FeAgZn2 (space group R-3m); r²SCAN; Zn NQCC (absolute value) 8.77 MHz; highest-frequency Zn NQR line 2.63 MHz
tetragonal YZn₉Al₂ (space group I4₁/amd); r²SCAN; reflectance at a wavelength of 450 nm 73 %; reflectance at a wavelength of 550 nm 71 %; reflectance at a wavelength of 633 nm 72 %; reflectance at a wavelength of 650 nm 71 %
monoclinic ordered W₀.₂Mo₀.₈ (space group C2/m); r²SCAN; lightness (L*) 81; a* value 1; b* value -1; C* 1
triclinic C₁₅H₁₁CrNO₃ (space group P-1); r²SCAN+rVV10; electron DOS mass mde 9.0 m₀; NC (300 K) 6.8e+20 cm^-3; energy separation to the next conduction band 0.04 eV; mh* 23 m₀; hole density-of-states effective mass 11 m₀; effective density of states in the valence band at 300 K 8.9e+20 cm^-3
rhombohedral Ag₃Sc₃ZrSe₈ (space group R-3m); r²SCAN with spin–orbit coupling; VB spin splitting 0.00 meV; valence-band spin-splitting strength αv 0.00 eV Å; spin splitting ΔCB 0.00 meV; spin-splitting strength α in the conduction band 0.00 eV Å
C6H15BrN3NaO3 (space group P31c); r²SCAN+rVV10; V/N 8.3 Å3/atom [observed: volume 8.61 Å³/atom (153 K, diffraction)]
triclinic Zr₆RuO (space group P-1); r²SCAN; shear modulus G 65.3 GPa; elastic modulus (E) 167 GPa; Poisson's ratio σ 0.28; theoretical density 7.19 g cm⁻³; B 128 GPa; universal anisotropy index A^U 0.32
tetragonal Pd₅SnBi (space group P4/mmm); r²SCAN; formation energy -0.33 eV atom⁻¹
monoclinic C₉H₃Cl₃N₄O₅ (space group P2₁); r²SCAN+rVV10; 2p orbital population per C atom (occupied states) 2.5; mean energy of the filled carbon 2p states measured from the valence band edge -4.76 eV; 1s orbital population per H atom (occupied states) 0.6; mean energy of the filled hydrogen 1s states measured from the valence band edge -5.34 eV; 2p orbital population per O atom (occupied states) 4.3; mean energy of the filled oxygen 2p states measured from the valence band edge -3.26 eV
C7H7IO3 (space group P21/c); r²SCAN+rVV10; average QTAIM charge of C 0.40 e; average QTAIM charge of H 0.08 e; average QTAIM charge of O -1.15 e; average QTAIM charge of I 0.05 e
trigonal Sr₃FeSn₂O₉ (space group P-3m1); r²SCAN+U; magnetic moment per atom 0.27 μB/atom
monoclinic InSb₂Se (space group Cm); r²SCAN+rVV10; interband ε2 at 0.5 eV 29; interband ε2 at 0.75 eV 32; interband ε2 at 1 eV 22; interband ε2 at 1.25 eV 21; interband ε2 at 1.5 eV 25; interband ε2 at 2 eV 28